We ran r2SCAN on zinc blende Al0.75Sc0.25N with Ca on 6.25% of the cation sites and compensating vacancies on 2.08% of the N sites (stress-free, one quasi-random Al33Sc12Ca3N47 cell) (remark: not checked against measurements) and found that its lattice constant a is 4.542 Å.
When A15 Nb₃Ga is calculated with r2SCAN (remark: the lattice has imaginary phonons at 295 K in one or more functionals), the lattice constant a is 5.162 Å. As measured, it has a = 5.171 Å (experimental column of Table I).
We ran LDA on wurtzite Al0.67Sc0.33N with Ga on 16.7% of the cation sites ((0001) film at -2% biaxial strain, one quasi-random Al24Sc16Ga8N48 cell) (remark: not checked against measurements) and found that its lattice constant a is 3.184 Å and its lattice constant c is 5.110 Å.
When wurtzite Al0.67Sc0.33N with Ti on 2.08% of the cation sites and C on 2.08% of the anion sites (stress-free, one quasi-random Al31Sc16TiCN47 cell) is calculated with PBEsol (remark: not checked against measurements), the lattice constant a is 3.280 Å and the lattice constant c is 4.955 Å.
When SrCd2Ge2 (I4/mmm) is calculated with r2SCAN, the lattice constant a is 4.536 Å and the lattice constant c is 11.626 Å. Experiment gives SrCd2Ge2 (I4/mmm) a = 4.56, c = 11.63 Å (diffraction).
When TiO₂:Ga,H (rutile, 1 Ga_Ti + 1 H_i in 16 f.u.) (lowest arrangement found, stress-free, space group P1, the ideal rutile cell's axes a ≤ b) is calculated with LDA (remark: not checked against measurements; the rutile cell can't hold a distortion that may lower it), the lattice constant a is 4.511 Å, the lattice constant b is 4.603 Å, the lattice constant c is 2.923 Å, the volume per formula unit is 30.35 Å³ and the largest deviation of a cell angle from 90° is 0.4 degrees.
We ran LDA on wurtzite GaN containing 16.7 at.% indium relative to total cations ((0001) film at -3% biaxial strain, one quasi-random Ga40In8N48 cell) (remark: not checked against measurements) and found that its lattice constant a is 3.114 Å and its lattice constant c is 5.313 Å.
We ran PBEsol on wurtzite AlN with La on 33.3% of the cation sites ((0001) film at -2% biaxial strain, one quasi-random Al32La16N48 cell) (remark: not checked against measurements) and found that its lattice constant a is 3.309 Å and its lattice constant c is 5.484 Å.
When the Na-Sn compound NaSn₅ (P-42₁m) is calculated with r2SCAN, the lattice constant a is 6.342 Å and the lattice constant c is 8.962 Å. In the lab, it shows a = 6.285, c = 8.794 Å.
We ran r2SCAN on planar-constrained hexagonal h-AlN with 25% of the cations replaced by Ca and 25% by Si (stress-free, one quasi-random Al24Ca12Si12N48 cell) (remark: not checked against measurements) and found that its lattice constant a is 3.408 Å and its lattice constant c is 4.500 Å.
When rutile-phase TiO₂ containing 2 Al in place of Ti and 1 vacant O site per 16 formula units (lowest arrangement found, (110) film strained 50% of the way to the lattice of IrO2, space group Cm, the ideal rutile cell's axes a ≤ b) is calculated with PBEsol (remark: not checked against measurements; the rutile cell can't hold a distortion that may lower it; for one orientation of the dopants), the lattice constant a is 4.524 Å, the lattice constant b is 4.524 Å, the lattice constant c is 3.044 Å, the volume per formula unit is 31.15 Å³ and the largest deviation of a cell angle from 90° is 1.1 degrees.
We ran LDA on a (110) superlattice of perovskite SrTiO3 and CaTiO3 (1 and 1 cation planes in turn, stress-free, space group P42mc, pseudocubic axes a ≤ b) (remark: not checked against measurements) and found that its lattice constant a is 3.804 Å, its lattice constant b is 3.804 Å, its lattice constant c is 3.851 Å, its volume per formula unit is 55.72 Å³ and its mean bond angle at the anions that join octahedra is 158.5 degrees.